Computed values

We ran HSE06 on the orthorhombic S₄SnTi(110) surface (space group Imma, No. 74) (film thickness 10.2 Å) and found that its ionization energy is 6.86 eV. We ran PBE on Au substituting for Cu (next to 8 Al, 5 Cu and 1 Ir) in IrCu5Al6 (space group Pmmm) (1 in 10) and found that its density of states within about 0.4 eV of the Fermi level is 0.234 states/eV per atom. We ran PBEsol on neutral antisite carbon on the silicon sublattice in trigonal C₂NbSi (space group P3m1, No. 156) (36 atoms/cell) and found that its density of states within about 0.4 eV of the Fermi level is 0.424 states/eV per atom. Experimentally, Na (bcc, Im-3m) has a mean surface energy of 0.273 J/m² (polycrystal, ultrasonic measurement). We ran PW91 on the (001) surface of Na (space group Pm-3n) (14.1 Å film) (remark: doubtful: it includes the strain energy of another functional's geometry) and found that its surface energy is 0.21 J/m2. When Zr2GeSiO8 (space group Imm2) is calculated with MACE-MPA-0 (machine-learned potential), the formation energy is -2.75 eV/atom. We ran LDA on a neutral Ni-on-Al antisite (next to 7 Al, 1 Ni and 3 Ru) in RuNiAl6 (space group P-6m2) (32-atom cell) and found that its mean outward shift of the defect site's first shell of neighbours is -0.096 Å and its largest shift of a host atom is 0.294 Å. We ran PBE+D3(BJ) on orthorhombic MoTe₄W (space group Pmn2₁, No. 31) (remark: without LO-TO splitting) and found that its highest zone-center phonon frequency is 270 cm-1. As measured, bulk NaCl (rock-salt, Fm-3m) has a band gap of 8.5 eV (approximate). When the rock salt sodium chloride(110) surface (film thickness 4.0 Å) is calculated with HSE06@PBE, the theoretical band gap is 5.77 eV. When the (11-20) surface of rhombohedral NaBiF₄ (sodium bismuth fluoride) (space group R-3m, No. 166) (film thickness 8.0 Å) is calculated with r2SCAN, the mean distance to the nearest neighbour is 2.235 Å, the distance between the film's outermost nuclei is 6.225 Å and the shortest distance between two atoms is 2.193 Å. We ran rVV10 on a 2D form of monoclinic Br₄CrCu (space group P2/m, No. 10) (1L) and found that its formation energy is -0.73 eV/atom. When monoclinic Au₂Ge₅K₆Si₃ (space group Pm, No. 6) is calculated with optB88-vdW, the hole mass (harmonic mean over directions) is 0.494 m_e. When a (111)-oriented film of Co (cobalt) (thickness ≈ 10 Å) is calculated with revPBE, the density of states at the Fermi level is 1.341 states/eV per atom, the spin polarisation near the Fermi level is -76.57 % and the largest spin moment on one atom is 1.784 μB. When the hexagonal AgLi₃(0001) surface (space group P6₃/mmc, No. 194) (film thickness 4.6 Å) is calculated with WC, the surface energy is 0.79 J/m2. We ran r2SCAN on a (010)-oriented film of GeNi₂Si (thickness: approx. 12 Å, indexing: ordered cell) and found that its density of states within about 0.2 eV of the Fermi level is 0.485 states/eV per atom. When the (001) surface of tetragonal GaBi (gallium bismuthide) (space group P4/nmm, No. 129) (film thickness 4.7 Å) is calculated with MACE-MPA-0 (machine-learned potential), the surface energy is 0.12 J/m2. When the (110) surface of zinc-blende SiGe (space group F-43m) (6.0 Å film, hydrogen-capped) is calculated with HSE06, the ionization energy is 5.16 eV. We ran PBEsol on a neutral gallium vacancy (next to 2 As and 2 P) in monoclinic Al₃As₂Ga₂P₃ (space group Cm, No. 8) (30 atoms/cell) and found that its mean outward shift of the defect site's first shell of neighbours is -0.203 Å and its largest shift of a host atom is 0.234 Å. We ran PBE on the tetragonal Ag₂Sn₂Sr(100) surface (space group I4/mmm, No. 139) (film thickness 9.2 Å) and found that its surface energy is 0.65 J/m2. As measured, CdS (P63mc) has a shear modulus of 15 GPa (hexagonal, 293 K, polycrystal average from single-crystal data), a Young's modulus of 42 GPa (hexagonal, polycrystal, 293 K), a C11 of 90.7 GPa, a C12 of 58.1 GPa (wurtzite, 300 K), a C13 of 47.9 GPa and a C33 of 93.6 GPa (hexagonal, single crystal, constant electric field). We ran PET-OMAD-S (machine-learned potential) on wurtzite CdS (space group P63mc) and found that its shear modulus (Hill average) is 16.61 GPa, its Young's modulus (Hill average) is 45.62 GPa, its elastic constant C11 is 83.31 GPa, its elastic constant C12 is 52.23 GPa, its elastic constant C13 is 44.03 GPa and its elastic constant C33 is 94.25 GPa. When a 2D form of CdI2-type iron(II) iodide (4-layer) is calculated with rev-vdW-DF2 (remark: not the ground state), the mean distance to the nearest neighbour is 2.803 Å, the height between the outermost atoms is 23.42 Å and the mean spacing of the layers is 6.724 Å. When the tetragonal AlIn₂Sb₃(100) surface (space group I-4m2, No. 119) (film thickness 6.8 Å) is calculated with PBE+D3, the ionization energy is 4.62 eV. When a 2D form of orthorhombic BrGaS (space group Pmmn, No. 59) (2-layer) is calculated with HSE06@PBE, the ionization energy is 6.99 eV. When the gamma-CuTi(001) surface (space group P4/nmm, No. 129) (film thickness 17.5 Å) is calculated with LDA, the density of states at the Fermi level is 1.008 states/eV per atom. When SiO2 (amorphous) is measured, the ionisation energy is 9.4 eV. We ran HSE06@PBE on the (110) surface of orthorhombic tridymite (silica) (space group C222₁, No. 20) (film thickness 13.1 Å) and found that its ionization energy is 7.78 eV.